DFT results

According to GGA-PBEsol, hexagonal ordered Al$_{0.125}$Ga$_{0.875}$B$_2$ (P6/mmm) has an average volume per atom of 9.2 A^3/atom.
According to GGA-PBEsol, Hf3Si (Pm-3m) has an average volume per atom of 18.8 A^3/atom.
At the PET-OMat-S (machine-learned potential) level, orthorhombic Hf2 Ir1 Pd1 (Cmcm) shows an average volume per atom of 18.5 A^3/atom.
According to r²SCAN, orthorhombic Ga6 Hf1 Ti5 (Immm) has an average volume per atom of 15.9 A^3/atom.
At the PET-MAD-S 1.6 (machine-learned potential) level, orthorhombic ordered Cs$_{0.5}$Rb$_{0.5}$F$_2$ (Cmmm) shows an average volume per atom of 20.5 A^3/atom.
According to r²SCAN, monoclinic Mg1 Na2 Se4 Zr1 (P2/m) has an average volume per atom of 23.1 A^3/atom.
According to SevenNet-l3i5 (machine-learned potential), monoclinic Mg1 Na1 O2 Rb1 (C2/c) has an average volume per atom of 16.6 A^3/atom.
At the MACE-MPA-0 (machine-learned potential) level, orthorhombic O4 Ti1 W1 (P2$_1$2$_1$2) shows an average volume per atom of 11.3 A^3/atom.
At the GGA-PBEsol level, BaCuAs (I41md) shows an average volume per atom of 23.9 A^3/atom.
According to r²SCAN, orthorhombic Bi1 Ca1 Cu1 (Pnma) (remark: doubtful: it relaxed to a cell whose proportions differ from the given one's by over 8%) has an average volume per atom of 24.8 A^3/atom.
According to r²SCAN, tetragonal As1 Ca1 P1 Pd2 (I4mm) has an average volume per atom of 17.8 A^3/atom.
According to r²SCAN, Ti3NbCo2 (P4/mmm) has an average volume per atom of 14.4 A^3/atom.
According to MACE-MPA-0 (machine-learned potential), RuIr5 (Cmmm) has an average volume per atom of 14.3 A^3/atom.
At the GGA-PBEsol level, cubic barium fluorotitanate (Fm$\bar{3}$m) shows an average volume per atom of 21.8 A^3/atom.
According to MACE-MPA-0 (machine-learned potential), monoclinic Fe2 Pd8 Pt1 (C2/m) has an average volume per atom of 14.9 A^3/atom.
According to GGA-PBEsol, monoclinic ordered CuAl$_{0.5}$Ga$_{0.5}$Se$_{0.5}$Te$_{1.5}$ (Cm) has an average volume per atom of 25.5 A^3/atom.
According to GGA-PBEsol, Na3Bi3ZrS8 (R-3m) has an average volume per atom of 24.4 A^3/atom.
According to GGA-PBEsol, CaPb3O2Po2 (Imma) has an average volume per atom of 26.3 A^3/atom.
According to PET-OMAD-S (machine-learned potential), hexagonal Cu1 Hf1 Zn1 (P$\bar{6}$2m) has an average volume per atom of 15.3 A^3/atom.
According to r²SCAN, LuMnRuSi2 (I-4m2) has an average volume per atom of 15.8 A^3/atom.
According to r²SCAN, orthorhombic ordered MnAl$_{0.5}$Ga$_{0.5}$Ge (Imma) has an average volume per atom of 15.0 A^3/atom.
At the PET-MAD-S 1.6 (machine-learned potential) level, orthorhombic ordered CaGa$_2$Sn$_{0.5}$Ge$_{0.5}$ (Cmmm) shows an average volume per atom of 21.0 A^3/atom.
At the r²SCAN level, HfO2 (C2/m) shows an average volume per atom of 14.3 A^3/atom. Measurements on HfO2 (P21/c) find a volume of 11.53 Å³/atom (diffraction).
At the r²SCAN level, monoclinic La1 O4 Sc1 (Cm) shows an average volume per atom of 13.0 A^3/atom.
At the HSE12s level, tetragonal Co1 Ru1 Si2 Sr2 (P$\bar{4}$m2) shows an average volume per atom of 24.2 A^3/atom.
At the GGA-PBEsol level, tetragonal Ge4 Ni1 (P4/nbm) shows an average volume per atom of 16.4 A^3/atom.
According to GGA-PBEsol, monoclinic Mg2 Pb1 Pd8 Sn3 Y2 (Cm) has an average volume per atom of 17.9 A^3/atom.
According to r²SCAN, cubic B1 Ir6 Zr2 (Fm$\bar{3}$m) has an average volume per atom of 14.7 A^3/atom.
At the LDA level, tetragonal ordered Ga$_{0.2}$Al$_{0.8}$N (I4/m) shows an average volume per atom of 8.3 A^3/atom.
According to rev-vdW-DF2, monoclinic F2 Ni1 Se6 (C2/m) has an average volume per atom of 21.5 A^3/atom.
According to GGA-PBEsol, full-Heusler TiRu$_2$Si has an average volume per atom of 13.1 A^3/atom.
At the r²SCAN+rVV10 level, trigonal manganese ditelluride (P$\bar{3}$m1) shows an average volume per atom of 26.3 A^3/atom. In experiments on MnTe2 (Pa-3), the volume is 27.89 Å³/atom (diffraction).